Computed values

r2SCAN predicts that LiTa$_4$Os$_5$(100) surface [C2/m] has a surface formation energy of 2.81 J/m2.
HSE06 gives CdZnP$_4$ [Pc] a computed band gap E$_g$ of 2.14 eV.
r2SCAN predicts that TiO2-II [Pbcn] has a weighted surface energy γ̄ (Wulff shape) of 1.09 J/m2, a dominant facet family's share of the equilibrium crystal shape (ECS) area of 54 %, a flatness of the equilibrium crystal shape of 1.09, an elongation of the crystal's equilibrium form of 1.07, an equilibrium crystal shape (ECS) sphericity Ψ of 0.94 and a formation energy of a 5 nm nanoparticle of -3.230 eV/atom. Experimentally, TiO2 (rutile, P42/mnm) has a mean surface energy of 2.2 J/m² (calorimetry).
r2SCAN predicts that Na$_6$Cu$_7$O$_{14}$ [C2/m] has a ρ of 4.20 g/cm³, an energy above the lowest-energy combination of other phases of 33 meV atom⁻¹, a cohesion energy of 3.78 eV/atom and a total DOS at the Fermi energy of 0.37 per eV per atom.
r2SCAN+rVV10 predicts that Sc$_4$Ta$_2$N$_7$ [I4/mmm] has a formation energy from the elements of -1.81 eV/atom.
r2SCAN gives Sc$_2$GaO [P6$_3$/mmc] a computed band gap E$_g$ of 0.00 eV.
r2SCAN gives HePd$_7$Al$_{12}$ [P3m1] (no spin) a V/N of 16.3 A^3/atom.
r2SCAN+rVV10 gives actinium oxide(01$\bar{1}$2) surface [P$\bar{3}$m1] a surface formation energy of 1.01 J/m2.
r2SCAN gives Ti$_2$Re$_3$Al [P6$_3$/mmc] an incompressibility of 232 GPa.
r2SCAN gives olivine-type Ca$_2$SnS$_4$ a formation energy from the elements of -1.62 eV/atom.
r2SCAN+rVV10 gives tetragonal scheelite BiVO4 [I41/a] a V/N of 12.6 A^3/atom. In experiments on BiVO4 (Pbcn), the volume is 13.51 Å³/atom (diffraction).
HSE06 gives Hf2Sn3O10 [Pmn21] a formation energy from the elements of -2.45 eV/atom.
band alignment in G0W0 (on r2SCAN's bands) predicts that La$_3$InO$_6$(110) surface [Cmc2$_1$] has a one-shot GW electron affinity at the most stable facet of 1.59 eV.
r2SCAN predicts that MgScZrN$_3$ [C2/m] has a magnetic moment per atom of 0.00 μ_B/atom.
r2SCAN predicts that Nb$_3$N$_5$(023) surface [Cmcm] has a surface formation energy of 1.10 J/m2.
r2SCAN gives KWO$_3$ [Cmcm] a formation energy from the elements of -2.19 eV/atom.
r2SCAN gives phospham(100) surface [P2$_1$2$_1$2$_1$] an ionisation energy I at the semilocal level of 4.88 eV and an electron affinity (semilocal DFT) of -0.53 eV.
r2SCAN predicts that Y$_2$Ag$_2$In [P4/mbm] has an incompressibility of 73 GPa.
r2SCAN+rVV10 predicts that barium magnesium fluoride [Cmc2$_1$] has an incompressibility of 61 GPa. As measured, it has a bulk modulus of 60.65 GPa (orthorhombic, 293 K, adiabatic, Hill average of measured single-crystal constants, ultrasonic pulse).
r2SCAN predicts that La$_2$Co [Pnma] has a ρ of 7.03 g/cm³, an energy above the lowest-energy combination of other phases of 30 meV atom⁻¹, a cohesion energy of 4.23 eV/atom and a total DOS at the Fermi energy of 0.84 per eV per atom.
r2SCAN+U gives NiFeAs4O8 [P-4b2] a largest site-resolved magnetic moment of 3.43 Bohr magnetons, a spontaneous magnetization of 0.00 T and an energy of the lowest non-ferromagnetic order relative to the ferromagnetic state of -7 meV per magnetic atom.
r2SCAN+rVV10 predicts that Cs$_4$MgAl$_6$F$_{24}$ [R$\bar{3}$m] has a magnetic moment per atom of 0.00 μ_B/atom.
r2SCAN predicts that Na3Li4SrAg2Mg2Te8 [C2] has an incompressibility of 28 GPa.
PBEsol gives La$_{11}$AgAl$_6$B$_{60}$ [P4/mmm] a computed band gap E$_g$ of 0.00 eV.
HSE06 gives Y$_2$ZnSe$_4$ [Pnma] a computed smallest direct gap of 2.75 eV and a computed band gap including spin-orbit coupling of 2.61 eV.
r2SCAN gives LuScO3 [Ibca] an incompressibility of 171 GPa.
r2SCAN predicts that the (131) surface of ThSi [Cmcm] has a WF of 2.94 eV.
r2SCAN gives CsScW$_2$O$_8$ [P$\bar{3}$m1] a high-frequency dielectric constant ε$_∞$ (r2SCAN) of 2.84.
r2SCAN predicts that MnCoGe [Ima2] has a G-modulus of 69 GPa and an E of 179 GPa.
HSE06 predicts that Tb2Ge2O7 [P41212] (remark: 4f levels left out) has a computed band gap E$_g$ of 5.75 eV.
r2SCAN gives CaMg$_2$PN [Imma] a magnetic moment per atom of 0.00 μ_B/atom.
r2SCAN gives Al$_2$GeSiAs$_2$O$_{12}$ [Cmm2] a formation energy from the elements of -2.22 eV/atom.